Computed values

strontium lanthanum fluoride SrLaF5 (C2/c); SevenNet-0 (machine-learned potential); formation energy per atom -4.0 eV per atom
PtSeTe (11-20) (P3m1), d_slab = 5.9 Å; DFT (LDA); calculated band-gap energy 0.0 eV
intermetallic Sc3Co2Zn (101) (P4/mmm), d_slab = 5.9 Å; MGGAC; magnetic moment per atom 0.2 μB/atom
ilmenite-type ZnTiO3 (R-3), Ni substituting for Zn, 1 in 8; PBEsol+SOC; net spin magnetization integrated over the cell 1.997 μ_B; maximum site-projected spin moment 1.508 μ_B; maximum absolute site-resolved orbital moment m_orb 0.146 μ_B
vanadium zinc nitride V2ZnN (R-3m), (11-20) facet, d_slab = 5.7 Å; SG4; calculated band-gap energy 0.0 eV
tetragonal AgInS2, vanadium incorporated on the Ag sublattice, V doping level: 10%; PBEsol+DMFT; largest long-lived d-shell local moment in the paramagnetic state 3.730 μ_B; largest instantaneous d-shell magnetic moment 3.811 μ_B
manganese zinc nitride MnZn2N3 (Cmc21); DFT-r2SCAN (remark: not the ground state); cell volume per atom 11 Å3/atom
intermetallic CoCu2 (P2/m); DFT-r2SCAN; shortest interatomic contact 2.356 Å
intermetallic PdNiAuIn2 (11-20) (P3m1), d_slab = 6.6 Å; DFT-r2SCAN; density of states within about 0.2 eV of the Fermi energy 0.535 states/eV per atom
HoVO4 (I41/a), (001) surface, 11.1 Å film; HSE12s; calculated band-gap energy 4.6 eV; vs expt.: bulk HoVO4 (I41/amd): band gap 3.79 eV (optical absorption)
Sc4SnC2Se (P-6m2), neutral Sn-on-Se antisite, 32-atom cell, from the pure elements; revTPSS (remark: doubtful: it includes the strain energy of another functional's geometry); formation energy E_f 3.6 eV
yttrium telluride YTe2, (100) film, thickness ≈ 11 Å; DFT (LDA) (remark: doubtful); density of states within about 0.2 eV of the Fermi energy 0.408 states/eV per atom